Within DFT (PBEsol), hcp magnesium is found to have a volume per atom of 22.5 Å3/atom. Measurements on it find a volume of 23.79 Å³/atom (diffraction).
Within DFT-LDA, CaMg2As2 (P-3m1) is found to have a volume per atom of 22.5 Å3/atom. Measurements on CaMg2As2 (P-3m1) find a volume of 23.26 Å³/atom (diffraction).
magnesium metasilicate ilmenite (at 12 gigapascals) was studied in rigid-ion Morse (force field), where its volume per atom equals 8.8 Å3/atom. Experimentally, MgSiO3 (R-3) at ambient pressure has a volume of 8.75 Å³/atom (diffraction).
hexagonal zinc selenide was studied in LAK, where its volume per atom equals 23.8 Å3/atom. In the lab, it shows a volume of 22.39 Å³/atom (diffraction).
potassium calcium fluoride fluoroperovskite (Pm-3m) was studied in DFT (PBE), where its volume per atom equals 18.0 Å3/atom.
Within MACE-MPA-0 (machine-learned potential), NaNCO (R3m) (-1.2% biaxial strain in the (0001) plane) is found to have a volume per atom of 14.7 Å3/atom. As measured, unstrained NaNCO (R3m) has a volume of 13.93 Å³/atom (diffraction).
tetragonal intermetallic MoCu (P4/mmm) was studied in DFT (PBEsol), where its volume per atom equals 13.3 Å3/atom.
orthorhombic intermetallic MoAg (Pmma) was studied in DFT (PBE), where its volume per atom equals 16.5 Å3/atom.
zinc-blende GaAs (F-43m) (-0.5% uniaxial strain along [110]) was studied in GFN1-xTB (tight binding), where its volume per atom equals 24.0 Å3/atom. Experiment gives unstrained GaAs (F-43m) a volume of 22.59 Å³/atom (diffraction).
cubic platinum (Fm-3m) was studied in DFT (PBEsol), where its volume per atom equals 15.0 Å3/atom. When Pt (Fm-3m) is measured, the volume is 15.08 Å³/atom (diffraction).
Within GFN1-xTB (tight binding), zinc-blende boron phosphide (at 20 gigapascals) is found to have a volume per atom of 10.8 Å3/atom. In experiments on BP (F-43m) at ambient pressure, the volume is 11.68 Å³/atom (diffraction).
Within DFT (PBE), tetragonal GaAl2N3 (gallium aluminum nitride) (I4/mmm) (ε_biax = -0.75% in the (100) plane) is found to have a volume per atom of 8.9 Å3/atom.
Within rSCAN, rock-salt BaS (Fm-3m) (at 4 GPa) is found to have a volume per atom of 30.8 Å3/atom. In the lab, BaS (Fm-3m) at ambient pressure shows a volume of 32.58 Å³/atom (diffraction).
hexagonal intermetallic TiAgAl2 (P-6m2) was studied in DFT (PBEsol), where its volume per atom equals 16.1 Å3/atom.
Within MACE-MPA-0 (machine-learned potential), cubic intermetallic MoAu (Pm-3m) is found to have a volume per atom of 17.1 Å3/atom.
rock-salt strontium sulfide (at 2 gigapascals) was studied in r2SCAN meta-GGA, where its volume per atom equals 26.7 Å3/atom. In the lab, SrS (Fm-3m) at ambient pressure shows a volume of 27.26 Å³/atom (diffraction).
cubic niobium (Im-3m) (at 5 gigapascals) was studied in PET-OMat-S (machine-learned potential), where its volume per atom equals 17.8 Å3/atom. In the lab, Nb (Im-3m) at ambient pressure shows a volume of 17.98 Å³/atom (diffraction).
Within PET-OMat-S (machine-learned potential), Mg2Si (Fm-3m) (-1.2% uniaxial strain along [111]) is found to have a volume per atom of 21.3 Å3/atom. Measurements on unstrained Mg2Si (Fm-3m) find a volume of 21.34 Å³/atom (diffraction).
AlBP2 (P3m1) (+1% biaxial strain in the (11-20) plane) was studied in PET-OMat-S (machine-learned potential), where its volume per atom equals 16.4 Å3/atom.
orthorhombic Ca2Si (Pnma) was studied in PET-OMAD-S (machine-learned potential), where its volume per atom equals 26.5 Å3/atom.
Within SevenNet-0 (machine-learned potential), tetragonal MoZrTiN3 (molybdenum zirconium titanium nitride) (I4mm) is found to have a volume per atom of 10.7 Å3/atom.
tetragonal intermetallic AlCoCu2 (P4mm) was studied in DFT (PBEsol), where its volume per atom equals 11.5 Å3/atom.
Within MACE-MPA-0 (machine-learned potential), hexagonal intermetallic Ti2Ga (P63/mmc) (ε_biax = -3% in the (0001) plane) is found to have a volume per atom of 15.6 Å3/atom. Experimentally, unstrained Ti2Ga (P63/mmc) has a volume of 16.15 Å³/atom (diffraction).
Within DFT (PBEsol), 2H-LiNbS2 is found to have a volume per atom of 15.3 Å3/atom. Experiment gives it a volume of 15.49 Å³/atom (diffraction).